DFT results

formula; space group; case; lab value; method; remark; volume [Å³/atom]
TaBGe₂; #156; -; -; PBEsol; -; 17
Ba2LaNbO6; C2/m; -3% biaxial strain in the (001) plane; unstrained Ba2LaNbO6 (C2/m): volume = 15.61 Å³/atom (300 K, diffraction); PBEsol; -; 15
Na-Pt compound Na₂Pt; #194; +0.5% (10-10) biaxial strain; -; LDA; -; 19
In3GaS6; R3; +3% biaxial strain in the (0001) plane; -; revTPSS; -; 22
Rh-Cu-Al compound RhCu₂Al₆; #139; external pressure of 3 GPa; -; PET-MAD-S 1.6 (machine-learned potential); -; 16
niobium tungsten carbide (NbW₃C₄); #44; -; -; MACE-MPA-0 (machine-learned potential); -; 11
gadolinium ruthenium iron silicide (Gd₂Ru₃Fe₃Si₄); #10; -; -; PBEsol; doubtful; 15
ordered Ta₀.₅Nb₀.₅Te₄; #89; -; -; LAK; -; 32
cubic SrSnO3; Pm-3m; -; SrSnO3 (Pnma): volume = 13.07 Å³/atom (diffraction); rigid-ion Morse (force field); -; 13
TiSiC2; P3m1; -; -; PBE; -; 12
hafnium ditelluride (HfTe₂); #164; -; -; PBE+D3(BJ); -; 28
Ta₅TiC₃Si₃; #8; -2.25% (001) biaxial strain; -; PET-OMAD-S (machine-learned potential); -; 13
wurtzite magnesium telluride; -; +2.4% (11-20) biaxial strain; unstrained MgTe (P63mc): volume = 33.00 Å³/atom (diffraction); LDA; -; 34
lithium lutetium aluminum selenide (LiLu₄AlSe₈); #216; -1.2% (110) biaxial strain; -; PET-MAD-S 1.6 (machine-learned potential); -; 25
orthorhombic zinc monoantimonide; -; ε_[100] = +1%, uniaxial; unstrained ZnSb (Pbca): volume = 24.41 Å³/atom (diffraction); MACE-MPA-0+D3(BJ) (machine-learned potential); -; 24
niobium sulfide (Nb₂S₅); #10; external pressure of 4 GPa; -; PET-OMat-S (machine-learned potential); -; 23